compound; symmetry; case; observed; theory; remark; result
GaInN4Sc2; No. 10; (001) biaxial strain, ε = +1.6%; -; GGA-PBEsol; -; volume 11.4 Å^3/atom
AsCa2PS6; No. 146; (0001) biaxial strain, ε = -0.5%; -; MACE-MPA-0+D3(BJ) (machine-learned potential); without LO-TO splitting; maximum zone-center phonon frequency (no LO-TO splitting) 518 cm⁻¹
Al4GaP5; No. 82; -; -; PET-OMAD-S+D3(BJ) (machine-learned potential); -; volume 19.9 Å^3/atom
Mg2Cd2SSe3; P3m1; +1% biaxial strain in the (11-20) plane; -; r²SCAN; -; "min. optical phonon freq. at Γ (imag. as negative) 31.75 cm⁻¹; direction-averaged optical dielectric constant 5.004; polarization-averaged long-wavelength refractive index 2.237"
La2CoNiSe6; R-3; -; -; r²SCAN; -; formation enthalpy -1.18 eV per atom
Au4PdYb; No. 216; -; -; r²SCAN+SOC; -; volume 19.0 Å^3/atom
KGeSb; R3m; -; -; SG4; -; "hole effective mass (harmonic mean over directions) 0.257 m₀; Voigt–Reuss–Hill shear modulus 18.43 GPa; Young's modulus (Voigt–Reuss–Hill average) 45.49 GPa; elastic stiffness c11 62.00 GPa; elastic stiffness c12 17.38 GPa"
C2Ta2WZr; No. 156; -; -; MS-B86bl; -; N(E) within ~0.2 eV of EF 0.237 states/eV per atom
In2NbO8Ta; No. 3; (010) biaxial strain, ε = -0.75%; -; GGA-PBEsol; -; "strain energy per atom 1.184 meV atom⁻¹; avg. in-plane stress (+ = tension) -2.100 GPa"
MgO6V2; No. 12; -; -; AM05; -; calculated minimum direct band gap 2.724 eV
Br3ClFr2K2; No. 6; -; -; r²SCAN; -; average electron effective mass 0.38 m₀
C3Si; No. 51; -; -; LDA; -; formation enthalpy 0.42 eV per atom
Mg3N2; No. 167; 16 GPa; Mg3N2 (Ia-3) at ambient pressure: density = 2.71 g/cm³ (specific gravity); r²SCAN; -; "cell parameter a 5.220 Å; c lattice constant 13.62 Å; mass density 3.128 g/cm3; avg. NN distance rNN 2.014 Å; shortest N–X distance (X in the first shell) 2.014 Å; largest N–ligand distance in the first coordination shell 2.126 Å"
GeS2; Fdd2; -; volume = 24.82 Å³/atom (diffraction); HSE12s; -; volume 28.6 Å^3/atom
InMg2Ru; No. 194; -; -; vdW-DF-cx; doubtful: it includes the strain energy of another functional's geometry; formation enthalpy -0.01 eV per atom
Mg2ZrO4; Imma; -; -; r²SCAN; -; "min. optical phonon freq. at Γ (imag. as negative) 96.18 cm⁻¹; direction-averaged lattice contribution to the thermal conductivity at 300 K 14.99 W m⁻¹ K⁻¹; isotopically pure lattice thermal conductivity κ_pure at 300 K, averaged over x, y and z 15.34 W m⁻¹ K⁻¹"
NaCl-type AsIn; -; (001) biaxial strain, ε = +1%; -; r²SCAN; -; "N(E) within ~0.2 eV of EF 0.556 states/eV per atom; ⟨vF⟩ 7.829 10⁵ m/s; strain energy per atom 2.471 meV atom⁻¹; avg. in-plane stress (+ = tension) 1.649 GPa"
P2SrZn2; No. 164; 6 GPa; P2SrZn2 (P-3m1) at ambient pressure: a = 4.1 Å (powder, Guinier X-ray diffraction); GGA-PBEsol; -; "cell parameter a 3.958 Å; c lattice constant 6.833 Å; mass density 5.021 g/cm3; avg. NN distance rNN 2.494 Å; shortest Zn–X distance (X in the first shell) 2.382 Å; largest Zn–ligand distance in the first coordination shell 2.454 Å"
BaSrNi2O6; Fm-3m; -; -; HSE; -; maximum atom-resolved spin moment 1.157 μB
IrMnNbNi; No. 47; -; -; GGA-PBEsol; -; calculated band-gap energy 0.00 eV
AgAuNi4Pd2Sn4; No. 71; -; -; AM05; -; N(E) within ~0.4 eV of EF 0.552 states/eV per atom
AlInPd2; No. 123; -; -; HSE; doubtful; ⟨vF⟩ 10.61 10⁵ m/s
AlGa3O6; No. 8; -; -; r²SCAN; -; "mean Ga–neighbor distance (4 nearest neighbors) 1.923 Å; mean Al–neighbor distance (4 nearest neighbors) 1.786 Å"
HfTiNbC3; I4mm; -; -; GGA-PBEsol; -; "resistivity–mean free path product in the basal plane 13.16 10⁻¹⁶ Ω m²; ρ0 × λ (∥ c) 11.88 10⁻¹⁶ Ω m²; Poisson's ratio (Voigt–Reuss–Hill average) 0.201; polycrystalline longitudinal elastic wave velocity vl 7.869 km/s; transverse sound velocity vt of the polycrystalline aggregate 4.812 km/s; Debye temperature (elastic) 709.4 K"